We ran MACE-MPA-0 (machine-learned potential) on AuHf (space group #129) (on the lattice of TaAu) and found that its lowest optical phonon at the zone centre (negative if imaginary) is 61.40 cm⁻¹.

Experiment gives unstrained GaAgO2 (Pna21) a band gap of 2.2 eV (powder). When alpha-GaAgO2 (+1% uniaxial strain along [11-20]) is calculated with mTASK, the calculated smallest direct gap is 2.925 eV.

We ran GGA-PBEsol on SnIn2GeAs2 (space group #1) and found that its density is 6.404 g/cm³, its mean distance to the nearest neighbour is 2.606 Å, its lattice constant a is 4.559 Å, its lattice constant b is 4.624 Å, its lattice constant c is 7.506 Å and its mean distance from the In site to its 4 nearest neighbours is 2.838 Å.

We ran AM05 on WMo2CoRu (space group Fmm2) (remark: doubtful: it includes the strain energy of another functional's geometry) and found that its energy of mixing from WMo2Co2 and WMo2Ru2 in the I4mm structure is -32.09 meV/atom.

When AlGa3In3Sb7 (space group #160) is calculated with GGA-PBEsol (remark: without LO-TO splitting), the highest zone-center phonon is 311 cm-1.

We ran r²SCAN on Cs2AgCuTe2 (space group Amm2) and found that its volume is 36.0 Å³/atom.

When Al3Ga2InSb6 (space group #156) (at 1 GPa) is calculated with r²SCAN (remark: without LO-TO splitting), the highest zone-center phonon is 335 cm-1.

We ran AM05 on FrRbAg2Te2 (space group P-3m1) (at 1.5 GPa) and found that its volume is 34.1 Å³/atom.

Experiment gives NbLaO4 (C2/c) a refractive index of 2.2 (at 589 nm, greatest principal value). We ran GGA-PBEsol on NbLaO4 (space group #36) and found that its lowest optical phonon at the zone centre (negative if imaginary) is 36.93 cm⁻¹, its mean electronic relative permittivity is 5.542 and its long-wavelength refractive index (mean over directions) is 2.354.

We ran GGA-PBEsol on Zn3CdRh2 (space group #65) and found that its formation energy is -0.28 eV/atom.

When Al3Ni5 (space group #65) (+2% biaxial strain in the (010) plane) is calculated with optB88-vdW, the volume is 11.9 Å³/atom.

When InSc3N4 (space group #139) (-2% uniaxial strain along [001]) is calculated with r²SCAN, the energy relative to the unstrained cell is 4.889 meV/atom and the uniaxial stress, positive in tension is -6.608 GPa.